* HfSn2PtS8 (C2/m), ε_biax = +3% in the (100) plane: PBEsol (remark: without LO-TO splitting) highest optical phonon frequency at Γ 329 cm^-1
* AlSbSe3 (C2/m): N12 calculated direct band gap 1.178 eV
* gamma-InSe: PET-OMat-S+D3(BJ) (machine-learned potential) Tr(κL)/3 at 300 K 6.755 W/m·K, lattice contribution to the thermal conductivity normal to the c axis at 300 K 9.410 W/m·K, lattice thermal conductivity in the c direction at 300 K 1.444 W/m·K, directionally averaged lattice thermal conductivity at 300 K without isotope scattering 6.871 W/m·K [experimental value: thermal conductivity = 8.5 W/(m K) (γ, in the basal plane), thermal conductivity = 8.5 W/(m K) (in the basal plane, 295 K, beam-offset time-domain thermoreflectance), thermal conductivity = 0.76 W/(m K) (γ, along c)]
* ordered Cd0.8Hg0.2Te (I-4): PET-OMAD-S (machine-learned potential) Hill shear modulus 12.77 GPa, aggregate Young's modulus Y (VRH) 34.64 GPa, single-crystal elastic constant C11 54.02 GPa, single-crystal elastic constant C12 31.58 GPa, single-crystal elastic constant C13 35.49 GPa, single-crystal elastic constant C33 50.01 GPa
* Tl2BaSn2Te4 (C2/m): MACE-MPA-0 (machine-learned potential) volume 38 A^3/atom
* Sc3AsS2 (P-3m1): PET-OMat-S (machine-learned potential) (remark: without LO-TO splitting) highest optical phonon frequency at Γ 296 cm^-1
* Ba2P2O7 (C2/m): PBEsol directionally averaged hole effective mass (harmonic mean) 2.773 m0
* InGa4AlNAs5 (Cm): HSE06 (remark: doubtful: it includes the strain energy of another functional's geometry) heat of formation -0.4 eV/atom
* ordered Ga0.625Al0.375Te0.125Se0.875 (P3m1): LDA (remark: doubtful: it includes the strain energy of another functional's geometry) heat of formation -0.6 eV/atom
* ordered BeHg0.5Zn1.5O3 (P3m1): PBEsol heat of formation -1.5 eV/atom
* WRuCo2 (I-4m2): PET-OMat-S (machine-learned potential) single-crystal elastic constant C44 163.9 GPa, VRH Poisson's ratio 0.279, polycrystalline P-wave velocity 5.608 km s⁻¹, speed of sound (shear waves, polycrystal) 3.105 km s⁻¹, elastic-constant Debye temperature TD 440.9 K
* PdGeS4 (P2/m): optPBE-vdW (remark: without LO-TO splitting) highest optical phonon frequency at Γ 341 cm^-1